{"compound": "ordered Ga2Te2.5S0.5", "space_group": "Pmm2", "method": "r2SCAN+rVV10", "net spin moment [μB per atom]": 0.0}
{"compound": "LiMgN", "space_group": "Pnma", "lab value": "LiMgN (alloy, Fm-3m): band gap = 3.3 eV", "method": "DD-RSH-CAM", "theoretical bandgap [eV]": 4.3}
{"compound": "RuGa3", "space_group": "P42/mnm", "lab value": "volume = 17.56 Å³/atom (diffraction)", "method": "r2SCANh", "cell volume per atom [A^3/atom]": 17}
{"compound": "ordered Sn0.25Ge0.5Si0.25", "space_group": "I-42d", "system": "nickel interstitial defect", "method": "the study of a defect (r2SCAN, against HSE06's band edges)", "defect formation energy E_f (EF at midgap, most favorable chemical potentials) [eV]": 2.13, "energy to form the interstitial from its elemental reservoir at a mid-gap Fermi level [eV]": 1.08}
{"compound": "NaGdO2", "space_group": "I41/amd", "system": "(100) surface", "method": "r2SCAN", "IP [eV]": 4.4}
{"compound": "LiBiS2", "space_group": "R-3m", "system": "(10-14) surface", "method": "r2SCAN", "surface formation energy [J m⁻²]": 0.3}
{"compound": "MgMo2O4", "space_group": "I-4m2", "method": "r2SCAN", "incompressibility [GPa]": 160}
{"compound": "Na2Ti3O7", "space_group": "P21/m", "lab value": "formation enthalpy = -3479.8 kJ/mol (monoclinic, 298.15 K)", "method": "PBEsol", "ΔEf [eV per atom]": -2.8}
{"compound": "Sc2PdGe", "space_group": "P21/m", "system": "(100) surface", "method": "the study of adsorption in HSE06 (starting from r2SCAN's structures)", "HSE06 ΔE_ads(O) [eV]": -2.027}
{"compound": "MnP-type platinum monogermanide", "space_group": "Pnma", "lab value": "volume = 16.14 Å³/atom (diffraction)", "method": "r2SCAN", "cell volume per atom [A^3/atom]": 16}
{"compound": "PbO2", "space_group": "Pnma", "lab value": "PbO2 (P42/mnm): volume = 13.88 Å³/atom (diffraction)", "method": "r2SCAN", "cell volume per atom [A^3/atom]": 13}
{"compound": "ecandrewsite (zinc metatitanate)", "method": "r2SCAN, of the electrons alone, at long wavelengths", "birefringence Δn": 0.225, "optical index n": 2.304}
{"compound": "TiTaRe2", "space_group": "Fm-3m", "system": "(211) surface", "method": "r2SCAN", "E_vac − EF [eV]": 4.1}
{"compound": "Cs2BiSb2", "space_group": "Fmmm", "method": "r2SCANh", "ΔEf [eV per atom]": -0.5}
{"compound": "CuAlP2S6", "space_group": "R3", "method": "r2SCAN+D4", "cell volume per atom [A^3/atom]": 20}
{"compound": "Al8BiAs7", "space_group": "F-43m", "method": "r2SCAN+rVV10", "elongation of the Wulff shape": 1, "flatness of the minimum-surface-energy crystal shape": 1, "relative area of the most exposed facet family in the Wulff construction [%]": 100, "mean surface energy of the equilibrium morphology [J m⁻²]": 0.867, "energy of formation of a 5 nm nanocrystal [eV per atom]": -0.324, "Wulff shape sphericity Ψ": 0.90}